Calculated properties

## BeFeNi<sub>2</sub> in P4/mmm, no. 123, (001)-plane biaxial strain: +1.5%
PET-OMat-S (machine-learned potential) results
cell volume per atom: 10.2 Å³/atom

## Ge2SiN4 in I-42d, -1.5% uniaxial strain along [100]
PBE results
cell volume per atom: 10.9 Å³/atom

## B1 CsBr, (001)-plane biaxial strain: -1.5%
PBE+D4 results
cell volume per atom: 47.4 Å³/atom

## epsilon-Ag<sub>3</sub>Sn in Pmmn, no. 59, (001)-plane biaxial strain: -1.2%
PBEsol results
cell volume per atom: 18.0 Å³/atom
measured: unstrained Ag3Sn (Pmmn): volume 18.49 Å³/atom (diffraction)

## FeCoF4 in Cmmm
SevenNet-0 (machine-learned potential) results
cell volume per atom: 12.5 Å³/atom

## CuInAl in Amm2, no. 38, uniaxial strain ∥ [100]: +1.5%
PBE results
cell volume per atom: 17.7 Å³/atom

## ordered W<sub>0.5</sub>Mo<sub>0.5</sub>Ru<sub>3</sub> in P-6m2, no. 187
PBEsol results
cell volume per atom: 13.8 Å³/atom

## Cd3BiPAs2 in P-6m2
LDA results
cell volume per atom: 28.9 Å³/atom

## SnSiO4 in C2/m
PBEsol results
cell volume per atom: 19.2 Å³/atom

## Sr<sub>3</sub>Pt<sub>2</sub>O<sub>7</sub> in C2/m, no. 12
PBEsol results
cell volume per atom: 13.4 Å³/atom

## ordered W<sub>0.75</sub>Mo<sub>0.25</sub>Se<sub>1.5</sub>Te<sub>0.5</sub> in Pm, no. 6
PBE+D3(BJ) results
cell volume per atom: 21.0 Å³/atom

## PdCoGe2 in Pmm2
MACE-MPA-0 (machine-learned potential) results
cell volume per atom: 14.4 Å³/atom

## beta-HgS in F-43m, no. 216
PBE results
cell volume per atom: 27.1 Å³/atom
measured: volume 25.05 Å³/atom (diffraction)

## aragonite-type LaBO<sub>3</sub>, under an applied pressure of 6 GPa
SevenNet-0 (machine-learned potential) results
cell volume per atom: 11.9 Å³/atom
measured: LaBO3 (Pnma) at ambient pressure: volume 12.52 Å³/atom (diffraction)

## GaScO<sub>3</sub> in C2/m, no. 12
MACE-MPA-0+D3(BJ) (machine-learned potential) results
cell volume per atom: 11.1 Å³/atom

## VW<sub>3</sub> in Cmmm, no. 65, (001)-plane biaxial strain: -0.5%
PBEsol results
cell volume per atom: 15.0 Å³/atom

## NbTiN<sub>2</sub> in P4/mmm, no. 123
PBEsol results
cell volume per atom: 10.0 Å³/atom

## NaLiC2 in Imm2, +3% biaxial strain in the (010) plane
PET-OMAD-S (machine-learned potential) results
cell volume per atom: 15.8 Å³/atom

## MnPtNi2 in Cmmm
MACE-MPA-0 (machine-learned potential) results
remark: not the ground state
cell volume per atom: 13.0 Å³/atom

## HgBr in I4/mmm
r2SCAN+D3(BJ) results
cell volume per atom: 30.4 Å³/atom
measured: volume 30.00 Å³/atom (diffraction)

## In2SbAs in R3m
PBEsol results
cell volume per atom: 31.4 Å³/atom

## Mo<sub>3</sub>SSe<sub>4</sub>Te in Cm, no. 8
PBE+D3(BJ) results
cell volume per atom: 20.1 Å³/atom

## Pb<sub>3</sub>HfNb<sub>2</sub>O<sub>9</sub> in Cmmm, no. 65, (001)-plane biaxial strain: +0.5%
r²SCAN results
cell volume per atom: 13.7 Å³/atom

## Hg<sub>3</sub>SeTe<sub>2</sub> in Imm2, no. 44
PBE results
cell volume per atom: 34.8 Å³/atom

## half-Heusler TiPtGe in F-43m
PBEsol results
cell volume per atom: 17.3 Å³/atom

## KCuCl<sub>2</sub> in P4/mmm, no. 123
AM05 results
cell volume per atom: 23.5 Å³/atom

## Li<sub>2</sub>Pt in P6<sub>3</sub>/mmc, no. 194
PBE results
cell volume per atom: 14.0 Å³/atom
measured: Li2Pt (P6/mmm): volume 13.52 Å³/atom (diffraction)

## Ag<sub>3</sub>Cu<sub>3</sub>Sn<sub>2</sub> in Pmm2, no. 25, (100)-plane biaxial strain: -1.5%
r²SCAN results
cell volume per atom: 16.3 Å³/atom

## GeCr2SiTe6 in R3
rVV10 results
cell volume per atom: 28.7 Å³/atom

## Li<sub>2</sub>NbBiO<sub>6</sub> in R3, no. 146
PBE results
cell volume per atom: 12.3 Å³/atom

## HfTa<sub>4</sub>W<sub>2</sub>C<sub>7</sub> in R3m, no. 160, (0001)-plane biaxial strain: -0.75%
PBEsol results
cell volume per atom: 10.8 Å³/atom

## Co<sub>2</sub>Ni<sub>3</sub>Si<sub>10</sub> in R-3m, no. 166, (0001)-plane biaxial strain: +1.6%
SevenNet-l3i5 (machine-learned potential) results
cell volume per atom: 13.3 Å³/atom